Computed values

According to r2SCAN, neutral antisite Ta on the Ti sublattice (Ta_Ti) (site 2 of 3) in Ti₅TaC₅ [P1̄] (33-atom host supercell) (remark: doubtful: the average over energy may be far from the value at the Fermi level itself, and can even change the other way) has a DOS near E_F (about ±0.4 eV) of 0.349 states/eV per atom.
According to r2SCAN+rVV10, the (110) face of RuPdZnGa [F4̄3m] (8.5 Å thin film) has a DOS near E_F (about ±0.2 eV) of 0.519 states/eV per atom.
At the HSE06 level, P on the S site (P_S) (5-fold site) in Mn₂SnS₄ [Cmmm] (1 of 16 replaced) shows a calculated widest band gap in the vicinity of the Fermi level of 0.912 eV and a calculated HOMO-LUMO energy gap ΔE_HL of 0.000 eV.
At the optB88-vdW level, S on the As site (S_As) in CuGa₃As₂Se₂ [P4̄m2] (1 of 8 replaced) (remark: doubtful: it includes the strain energy of another functional's geometry) shows a ΔE_sub of -0.12 eV.
According to PBEsol, TaVCr₂W₂Mo₂ [P4̄m2] has an atomic volume of 14.4 Å^3/atom.
According to HSE06, LaSc3O6 [R3] has a calculated widest band gap in the vicinity of the Fermi level of 6.069 eV and a calculated HOMO-LUMO energy gap ΔE_HL of 6.069 eV.
At the HSE06 level, a neutral missing La atom (v_La) (next to 3 S and 3 Se) in La₈AsSe₄S₃ [R3̄m] (32-atom supercell, elemental reference states) (remark: doubtful: it includes the strain energy of another functional's geometry) shows an energy of formation of 2.27 eV.
According to PBEsol, the (0001) face of PdAu₁₂In₆ [R3̄] (8.0 Å thin film) (remark: doubtful) has a DOS near E_F (about ±0.2 eV) of 0.276 states/eV per atom.
According to r2SCAN, a (110) film of Ba₂MgAu (slab thickness of about 8 Å, indexed in the ordered cell, Au atoms nearest the surface replaced with Ag) has a DOS near E_F (about ±0.2 eV) of 1.063 states/eV per atom.
At the GW (G₀W₀@r2SCAN) level, a neutral missing P atom (v_P) (site 2 of 2) in Al₇P₄As₃ [P1] (28-atom host supercell) shows a calculated widest band gap in the vicinity of the Fermi level of 0.690 eV and a calculated HOMO-LUMO energy gap ΔE_HL of 0.509 eV.
According to rev-vdW-DF2, tetragonal VIr has a DOS near E_F (about ±0.4 eV) of 1.079 states/eV per atom.
At the HSE06 level, Cu on the Sn site (Cu_Sn) in 1T-stannic selenide [P3̄m1] (1 of 9 replaced) shows a calculated HOMO-LUMO energy gap ΔE_HL of 0.000 eV, a net magnetic moment of the simulation cell (spin only) of 1 μ_B and a highest spin magnetic moment among all atomic sites of 0.280 μ_B.
At the r2SCAN level, the (001) face of HfGe [Fm3̄m] (10.7 Å thin film) shows a DOS near E_F (about ±0.2 eV) of 0.217 states/eV per atom.
According to LDA, Na on the Li site (Na_Li) (site 2 of 3) in Li₇TaO₆ [R3] (1 of 14 replaced) (remark: doubtful: it includes the strain energy of another functional's geometry) has a ΔE_sub of 1.36 eV.
According to r2SCAN, the (100) face of SrSeO₃ (strontium selenite) [P2₁/m] (16.9 Å thin film) has a surface energy σ of 0.67 J m⁻².
According to HSE12, Se substituting for Be in BeO [P42/mnm] (1 in 16) has a calculated widest band gap in the vicinity of the Fermi level of 3.700 eV and a calculated HOMO-LUMO energy gap ΔE_HL of 3.700 eV. In experiments on undoped BeO (wurtzite, P63mc), the band gap is 10.6 eV.
At the LDA level, the (101̄0) face of Fe₆Co₅Ni [P3̄m1] (10.3 Å thin film) shows a DOS near E_F (about ±0.2 eV) of 0.941 states/eV per atom, a spin polarization near E_F of -64.65 % and a highest spin magnetic moment among all atomic sites of 2.966 μ_B.
At the HSE06 level, the (112̄0) face of BeZn₃Se₄ [R3m] (7.8 Å thin film) shows a calculated E_g (direct) of 3.204 eV.
According to HSE06, the (100) face of SrSnS₂ [Pmn2₁] (4.1 Å thin film) (remark: doubtful: it includes the strain energy of another functional's geometry) has a surface energy σ of 0.38 J m⁻².
At the PBEsol level, a neutral missing Te atom (v_Te) in Ag₃Te [C2/m] (32-atom host supercell) shows a DOS near E_F (about ±0.4 eV) of 0.238 states/eV per atom.
According to MS-B86bl, P on the S site (P_S) (site 1 of 3) in MoSTe [P3m1] (1 of 12 replaced) (remark: doubtful: it includes the strain energy of another functional's geometry) has a ΔE_sub of 1.23 eV.
At the HSE06 level, In on the Zr site (In_Zr) in ZrGe₂N₄ [Cc] (25% In substitution) shows a unit cell dimension a of 6.489 Å, a unit cell dimension b of 9.971 Å, a cell parameter along the c axis of 5.893 Å, an average of the 6 shortest interatomic distances from the doping site of 2.298 Å and a relative variation of the volume per atom of 1.444 %.
At the r2SCAN level, the (112̄0) face of Ti₂TaNbC₃ [R3m] (6.2 Å thin film) shows a DOS near E_F (about ±0.2 eV) of 0.574 states/eV per atom.
According to vdW-DF2, Be₂MgZnGe₄N₈ [Pm] has a directionally averaged hole effective mass (harmonic mean) of 0.880 m₀.